First-principles data

MACE-MPA-0 (machine-learned potential) predicts that Ta2V2CN3 [P3m1] has a Voigt–Reuss–Hill shear modulus of 93.66 GPa, a Young's modulus (Voigt–Reuss–Hill average) of 254.7 GPa, a second-order elastic constant C<sub>11</sub> of 511.9 GPa, a second-order elastic constant C<sub>12</sub> of 222.6 GPa, a second-order elastic constant C<sub>13</sub> of 179.6 GPa and a second-order elastic constant C<sub>33</sub> of 537.0 GPa.
r2SCAN+rVV10 gives V<sub>2</sub>Mn<sub>3</sub>Al [Cmmm] (remark: doubtful) a density of electronic states g(E) within roughly 0.2 eV on either side of the Fermi level of 0.337 states/eV per atom, a degree of spin polarisation around E<sub>F</sub> of 57.83 % and a maximum site-projected spin moment of 3.136 μ_B.
HSE06 predicts that Cu<sub>2</sub>GeSTe<sub>2</sub> [Imm2] has a calculated energy band gap of 0.00 eV.
r2SCAN gives Mg<sub>2</sub>Zr<sub>2</sub>Cd [I4/mmm] a mean atomic volume of 21.9 Å^3/atom.
r2SCAN gives KNbO3 [Amm2] (+1.6% biaxial strain in the (010) plane, other dimensions held) a lowest zone-center optical phonon frequency (negative if imaginary) of -174.0 cm^-1, a relative permittivity ε<sub>r</sub> (electronic contribution, averaged over directions) of 4.786 and a directionally averaged long-wavelength refractive index of 2.188. Measurements on unstrained KNbO3 (Amm2) find an electronic permittivity of 4.69 and a refractive index of 2.21 (single crystal).
r2SCAN gives Cu<sub>2</sub>CdSiSeTe<sub>3</sub> [Cm] a ⟨d⟩ from the Cu site to its 4 NNs of 2.538 Å.
PBEsol predicts that V<sub>2</sub>CAl [R-3m] (remark: without LO-TO splitting) has a highest phonon wavenumber at q = 0 (without LO–TO splitting) of 737 cm^-1.
GFN1-xTB (tight binding) predicts that ordered In<sub>0.25</sub>Ga<sub>0.75</sub>N [R3m] (strained +0.75% in shear between [1-100] and [11-20]) has a strain energy of 0.119 meV atom⁻¹ and a tangential stress of 0.369 GPa.
HSE06 gives Ba2Ag [I4/mmm] (remark: without LO-TO splitting) a highest phonon wavenumber at q = 0 (without LO–TO splitting) of 87 cm^-1.
PBEsol gives Sr<sub>4</sub>Au<sub>4</sub>InAg<sub>3</sub> [P1] an average bond length from In to its 10 closest atoms of 3.185 Å.
r2SCAN predicts that Ca4SiGeO8 [F222] has a heat of formation of -3.04 eV/atom.
HLE17 gives Ag<sub>3</sub>TaSSe<sub>3</sub> [R3m] ((0001) biaxial strain, ε = -0.75%) a calculated smallest valence-to-conduction band gap at the same k-point of 2.191 eV.
LDA gives A15 V<sub>3</sub>Au [Pm-3n] ((110) biaxial strain, ε = +1.6%) a mean atomic volume of 13.8 Å^3/atom. Measurements on unstrained V3Au (Pm-3m) find a volume of 15.57 Å³/atom (diffraction).
HSE06 predicts that Sc6Sn2O [Fm-3m] has a density of electronic states g(E) within roughly 0.2 eV on either side of the Fermi level of 0.862 states/eV per atom.
r2SCAN gives KGaGe [P63/mmc] (on the lattice of KGaSi) a calculated energy band gap of 0.31 eV.
PBEsol gives Ca2FeO3 [Immm] a density of 4.223 g cm⁻³, an average nearest-neighbor distance ⟨d<sub>NN</sub>⟩ of 2.023 Å, an a of 3.262 Å, a lattice parameter b of 3.697 Å, a lattice parameter c of 12.00 Å and a ⟨d⟩ from the Ca site to its 7 NNs of 2.430 Å.
r2SCAN+D3(BJ)-ATM gives Sc2AsPO6 [R3m] a static k value of 9.0.
HSE12 gives KC2S2 [I4/mmm] a calculated energy band gap of 2.52 eV.
r2SCAN predicts that cotunnite (PbCl2) [Pnma] (at 8 GPa) has a Voigt–Reuss–Hill shear modulus of 20.60 GPa, a Young's modulus (Voigt–Reuss–Hill average) of 56.62 GPa, a Poisson's ratio from the Hill-averaged bulk and shear moduli of 0.374, a longitudinal wave velocity of the polycrystalline aggregate of 3.876 km s⁻¹ and a v<sub>t</sub> (polycrystal) of 1.738 km s⁻¹. When PbCl2 (orthorhombic, Pnma) at ambient pressure is measured, the shear modulus is 10.24 GPa (single crystal, 298 K, isotropic Hill average from single-crystal elastic constants, Brillouin scattering), the Poisson's ratio is 0.342 (single crystal, 298 K, isotropic Hill average from single-crystal elastic constants, Brillouin scattering), the longitudinal speed of sound is 2.698 km/s (single crystal, 298 K, isotropic Hill average from single-crystal elastic constants, Brillouin scattering) and the transverse speed of sound is 1.323 km/s (298 K, isotropic Hill average from single-crystal constants, Brillouin scattering elastic constants).
HSE06 gives Rb<sub>2</sub>HOBr [P2<sub>1</sub>/m] (uniaxial strain ε = -1% along [001]) a calculated smallest valence-to-conduction band gap at the same k-point of 5.016 eV.
HSE06 gives ordered In<sub>0.4</sub>Al<sub>0.6</sub>As [I-4m2] (P = 3 GPa) (remark: without LO-TO splitting) a highest phonon wavenumber at q = 0 (without LO–TO splitting) of 393 cm^-1.
MS-PBEl gives CrAsSiO [P4/nmm] a calculated energy band gap of 0.00 eV.
r2SCAN gives Ga2Al3N5 [Imm2] a hole effective mass m<sub>h</sub>* harmonically averaged over directions of 0.878 m0.
LDA gives Hf<sub>5</sub>Ag [P4/mmm] a lowest zone-center optical phonon frequency (negative if imaginary) of 54.96 cm^-1.